Computed values

At the HSEsol level, the (001) surface plane of Rh3W in No. 59 (4.7 Å slab) shows a calculated band gap E_g of 0.00 eV.
At the AM05 level, a (110) film of MgCa4Sr (~8 Å thick, indexed on the ordered crystal's axes, outermost Ca replaced by Ba) shows a calculated band gap E_g of 0.00 eV.
According to HSEsol+SOC, the (100) surface of LaRhSi2 in P21/m (8.8 Å film) has a calculated band gap E_g of 0.00 eV. In experiments on bulk LaRhSi2 (oC16 (CeNiSi2 type), Cmcm), the band gap is 0 eV (a metal, no gap).
At the DFT-HSE06 level, MoTaSiC3 in No. 8 shows a calculated band gap E_g of 0.00 eV.
According to WC, SnK2SeTe in No. 11 has a calculated band gap E_g of 0.81 eV.
At the HISS level, the (11-20) surface plane of ScAcTeO6 in No. 149 (8.0 Å slab) shows a calculated band gap E_g of 4.67 eV.
At the HSE12s level, Zn2AlBa12 in No. 87 shows a calculated band gap E_g of 0.00 eV.
At the DFT-PBEsol level, the (010) surface of Tl5F3Br2 in C2/m (4.3 Å film) shows a calculated band gap E_g of 3.45 eV.
According to rVV10, a sheet of titanium(IV) telluride in No. 186 (4 ML) has a calculated band gap E_g of 0.00 eV. In the lab, bulk TiTe2 (P-3m1) shows a band gap of 0 eV (metallic, no gap).
According to DSH, AlAg2BS4 in No. 5 has a calculated band gap E_g of 3.67 eV.
At the DFT-r2SCAN level, the (110) surface of Y2CuGa in Fm-3m (4.9 Å film) shows a calculated band gap E_g of 0.00 eV.
According to PBEsol+DMFT, the (110) surface of TaMnCo2 in Fm-3m (6.2 Å film) has a calculated band gap E_g of 0.00 eV.
According to HSE12, the (11-20) surface plane of RuVBaO6 in No. 149 (7.7 Å slab) (remark: not the ground state) has a calculated band gap E_g of 2.62 eV.
According to HSE12, InAgYSr in No. 119 has a calculated band gap E_g of 0.00 eV.
At the MS-B86bl level, Pd5Rh in No. 123 shows a calculated band gap E_g of 0.00 eV.
At the HISS level, Co2CuAs2O8 in No. 2 shows a calculated band gap E_g of 4.34 eV.
At the r2SCAN+SOC level, CoPtAl2 in P4/mmm shows a calculated band gap E_g of 0.00 eV.
At the HSE12s level, Pd2ScY in No. 71 shows a calculated band gap E_g of 0.00 eV.
According to HISS+SOC, yttrium selenide fluoride in No. 194 has a calculated band gap E_g of 2.97 eV.
According to DFT-r2SCAN, the (100) surface of La2Ir2Cu in Immm (8.6 Å film) has a calculated band gap E_g of 0.00 eV.
At the PBEsol+D3 level, a (0001) film of CuAg4 (approximately 11 Å thick, {111} in cubic notation) shows a calculated band gap E_g of 0.00 eV.
According to WC, a (001) film of W8Ta2Ti (~14 Å thick, indexed on the ordered crystal's axes, outermost W replaced by Mo) has a calculated band gap E_g of 0.00 eV.
At the vdW-DF2 level, a (100) film of Ni4Co4Mn (slab thickness of about 11 Å, surface indexed in the ordered cell) shows a calculated band gap E_g of 0.00 eV.
According to r2SCAN+rVV10, a sheet of HfSn2F8 in No. 12 (2 ML) has a calculated band gap E_g of 4.79 eV.